First-principles data

1. AlGaIn2O6 (space group R3): r²SCAN atomic volume 10.6 Å3/atom
2. Sn2GeSiO8 (space group Pmmm): vdW-DF-C09 (remark: doubtful: it includes the strain energy of another functional's geometry) formation energy from the elements -1.84 eV/atom
3. tantalum(IV) selenide, two-dimensional crystal: GGA-PBEsol workfunction 4.67 eV
4. InGaO3 (space group C2/m): HSE06@PBE theoretical E_g 3.03 eV [observed: band gap 3.3 eV (β-Ga2O3 type, approximate)]
5. AlIn2N3 (space group R3): r²SCAN atomic volume 13.7 Å3/atom
6. ordered Sn0.5Si0.5O2 (space group Cc): GGA-PBE formation energy from the elements -2.04 eV/atom
7. zinc blende ZnS (space group F-43m): PBE+D3(BJ) theoretical E_g 2.17 eV [observed: band gap 3.85 eV (zincblende, 19 K, measured value quoted from literature)]
8. BiMg (space group P-6m2), (0001) plane strained biaxially by -2%: r²SCAN (remark: doubtful: it relaxed to a cell whose proportions differ from the given one's by over 8%) wavenumber of the lowest-lying optical phonon at the Brillouin zone centre (negative if imaginary) 126.7 cm⁻¹
9. MnPdCoFe (space group Pmmm): SevenNet-0 (machine-learned potential) (remark: doubtful: it relaxed to a cell whose proportions differ from the given one's by over 8%; without LO-TO splitting) highest phonon wavenumber at q = 0 (without LO–TO splitting) 260 cm⁻¹
10. tritin tetranitride (space group I-43d): rVV10 theoretical direct gap E_g,dir 0.281 eV [observed: Sn3N4 (Fd-3m): band gap 1.6 eV (powder, soft X-ray absorption and emission spectroscopy)]
11. Fe3V2O8 (space group Cmce): PBE+U formation energy from the elements -2.03 eV/atom
12. Pb6S5Se (space group C2/m): PET-OMAD-S (machine-learned potential) atomic volume 26.2 Å3/atom
13. Ta5Ni (space group Cmmm), at 7.5 GPa: EAM (force field) atomic volume 16.1 Å3/atom
14. Nb2CaBaO6 (space group Fm-3m): r²SCAN density of states within about 0.2 eV of the Fermi energy 0.255 states/eV per atom, Hill-averaged shear modulus G_H 86.99 GPa, E_VRH 226.3 GPa, elastic modulus C11 359.3 GPa, elastic modulus C12 103.9 GPa, elastic modulus C44 66.97 GPa
15. cobalt(II,III) sulfide (space group Fd-3m), (001) plane strained biaxially by +2.25%: MACE-MPA-0 (machine-learned potential) elastic strain energy 9.262 meV atom⁻¹, average in-plane stress (tensile positive) 4.406 GPa
16. ordered Ir2Si0.5Ge0.5 (space group P-6m2): r²SCAN atomic volume 14.0 Å3/atom
17. SnHfS2Se2, two-dimensional crystal, in-plane uniaxial ε = -1%, ⊥ shortest lattice translation: HSE06 (remark: doubtful) IP 6.62 eV
18. tetragonal strontium acetylide: GGA-PBE low-frequency dielectric constant 10.2
19. aluminium (space group I41/amd): r²SCAN atomic volume 18.7 Å3/atom [observed: Al (Fm-3m): volume 16.41 Å³/atom (diffraction)]
20. Ir2GeSi2 (space group I4/mmm): GGA-PBEsol formation energy from the elements -0.29 eV/atom
21. CsGeI2Br (space group Pmmm): PET-OMAD-S (machine-learned potential) atomic volume 37.3 Å3/atom
22. ordered Ga0.8Al0.2Bi (space group I-4): PET-MAD-S 1.6 (machine-learned potential) wavenumber of the lowest-lying optical phonon at the Brillouin zone centre (negative if imaginary) 49.33 cm⁻¹
23. Pd4DyLi (space group F-43m), (001) plane strained biaxially by -2.25%: GGA-PBEsol theoretical E_g 0.00 eV
24. ZrBa2Si2O8 (space group P4bm), (001) plane strained biaxially by +3%: GGA-PBE elastic strain energy 16.61 meV atom⁻¹, average in-plane stress (tensile positive) 5.636 GPa
25. AlV4Se8 (space group F-43m): WC (remark: doubtful: the average over energy may be far from the value at the Fermi level itself, and can even change the other way) spin polarization near E_F -22.99 %
26. Al5InN6 (space group P31m): GGA-PBEsol formation energy from the elements -1.21 eV/atom
27. Nb3MoS4Se4 (space group Pm): LDA (remark: doubtful) density of states within about 0.4 eV of the Fermi energy 0.582 states/eV per atom
28. Ni2CoSi6 (space group Immm): GGA-PBEsol cell parameter a 3.782 angstrom, unit-cell edge length b 5.332 angstrom, cell length c 11.34 angstrom, density 5.007 g/cm3, mean nearest-neighbour (NN) spacing 2.301 angstrom
29. hafnium(III) chloride (space group P-31m): PBE+D3(BJ) atomic volume 23.5 Å3/atom
30. AlYN2 (space group P4/mmm): LDA theoretical direct gap E_g,dir 0.502 eV
31. Sn2Si6C5Ge3 (space group P3m1), [1-100]–[0001] shear strain: +1.5%: TPSS density of states within about 0.4 eV of the Fermi energy 0.171 states/eV per atom
32. Ga4TeSe2S, two-dimensional crystal: HSE06@PBE theoretical direct gap E_g,dir 2.231 eV